First-principles data

Task: estimate the r2SCAN+rVV10 result for U3O8 [P-62m, no. 189].
Answer: mass density 8.50 g/cm3, E_hull (compound itself excluded from the hull) -2 meV/atom, cohesive energy 7.15 eV atom⁻¹ and D(EF) 0.50 per eV per atom
Measurements on U3O8 (Amm2) find a density of 8.38 g/cm³.

Q: What does PBE+U give for KFeO2 [Pna2_1, no. 33]?
A: The maximum on-site magnetic moment is 3.57 μ_B, the magnetic polarization J is 0.00 T and the energetic preference for ferromagnetism over the lowest-lying alternative ordering is -372 meV per magnetic atom.
In experiments on KFeO2 (Pbca), the ordered moment is 3.91 μB (for Fe, neutron powder diffraction).

Q: What does DFT-r2SCAN give for LiTi2Pt3As3 [Imm2, no. 44]?
A: The ΔHf is -0.89 eV atom⁻¹.

Task: estimate the DFT-HSE06 result for LuSbSe3 [Pnma, no. 62].
Answer: calculated band-gap energy 1.48 eV

Q: What does DFT-r2SCAN give for MnHfF6 [R-3, no. 148]?
A: The rigidity modulus is 16.7 GPa and the E-modulus is 30 GPa.

Q: What does r2SCAN+rVV10 give for Zr3O5(SeO4) [P-3, no. 147]?
A: The average volume per atom is 14.2 A^3/atom.

Task: estimate the r2SCAN+D4 result for CH4SCl4 [P-1, no. 2].
Answer: average volume per atom 17.1 A^3/atom

Q: What does r2SCAN+rVV10 give for C [R-3m, no. 166]?
A: The ΔHf is 0.01 eV atom⁻¹.
Experimentally, C (diamond, Fd-3m) has a formation enthalpy of 1.897 kJ/mol (298.15 K).

Task: estimate the DFT-r2SCAN result for beta-FeP4 [C2/c].
Answer: ΔHf -0.35 eV atom⁻¹

Task: estimate the DFT-HSE06 result for CsLiMn2As2 [P4/nmm].
Answer: HSE06 band gap 1.54 eV

Task: estimate the r2SCAN+rVV10 result for MoHg2P2S2 [P3m1, no. 156].
Answer: rigidity modulus 20 GPa and E-modulus 52 GPa

Task: estimate the r2SCANh result for Li2MoO4 [I-4, no. 82].
Answer: magnetic moment per atom 0.00 μB per atom

Q: What does DFT-r2SCAN give for VCrB3 [Cmcm, no. 63] (no spin)?
A: The incompressibility is 307 GPa.

Q: What does r2SCAN+rVV10 give for CoZnGa2 [P4_2/mnm, no. 136]?
A: The magnetic moment per atom is 0.00 μB per atom.

Q: What does DFT-r2SCAN give for O1-NiO2?
A: The mass density is 4.90 g/cm3, the E_hull (compound itself excluded from the hull) is 12 meV/atom and the cohesive energy is 4.33 eV atom⁻¹.

Q: What does r2SCAN+rVV10 give for BaNi3Zn2Si3 [Cmcm, no. 63]?
A: The average volume per atom is 15.7 A^3/atom.